Calculated properties

GGA-PBEsol gives α-alane (AlH₃) a cell parameter a of 4.314 Å, a unit-cell edge length c of 11.76 Å, a theoretical density of 1.577 g/cm^3, an average nearest-neighbor distance ⟨dNN⟩ of 1.725 Å and a minimum interatomic distance of 1.725 Å. Measurements on it find a = 4.449, c = 11.804 Å (powder) and a density of 1.477 g/cm³ (α). SevenNet-0 (machine-learned potential) predicts that Al substituting for Ge (site 1 of 2) in Ge2STe (space group Cm) (1 in 18) (remark: doubtful: it relaxed to a cell whose proportions differ from the given one's by over 8%) has a substitution energy of -0.88 eV. r²SCAN predicts that Sc₂AlInN₄ (space group No. 47) (remark: doubtful) has a ⟨ε∞⟩ of 8.124 and a zero-frequency electronic refractive index (directional average) of 2.850. SevenNet-0 (machine-learned potential) predicts that SrCaIr3O8 (space group R3m) has a ΔHf of -1.47 eV atom⁻¹. GGA-PBE predicts that θ-TaN (112̄0) (thickness t = 10.3 Å) has a density of states within about 0.2 eV of the Fermi energy of 0.442 states/eV per atom. MACE-MPA-0+D3(BJ) (machine-learned potential) predicts that GaPO₄ (space group No. 82) has a ΔHf of -2.31 eV atom⁻¹. Experimentally, GaPO4 (trigonal, P3121) has a formation enthalpy of -1413 kJ/mol, or -2.441 eV/atom. GGA-PBEsol predicts that SnSi2CGe2 (space group I-4m2) (remark: without LO-TO splitting) has a maximum zone-center phonon frequency (no LO-TO splitting) of 508 cm^-1. GGA-PBEsol predicts that the Nb_Ta defect in HfTaSi (space group No. 69) (doped with 25% niobium) has a density of states within about 0.4 eV of the Fermi energy of 0.526 states/eV per atom. GGA-PBEsol predicts that a freestanding sheet of BN (space group No. 187) (1-layer) has an electron affinity (EA) of 1.37 eV. As measured, BN (cubic, F-43m) has an electron affinity of -0.3 eV. GGA-PBE gives the Fe_Ge⁰ defect in stannite-type Cu₂FeGeS₄ (pure-element reservoirs, 32-atom supercell) (remark: not the ground state) a formation energy of 0.59 eV. GGA-PBE predicts that the As_Si defect (next to 5 Si, 1 Ta and 4 W) in TaW₃Si₈ (space group No. 69) (sublattice concentration 1/16) has a substitution energy of 0.88 eV. GGA-PBEsol predicts that antiferrodistortive SrTiO₃ has a volume of 11.8 A^3/atom. When SrTiO3 (I4/mcm) is measured, the volume is 11.84 Å³/atom (diffraction).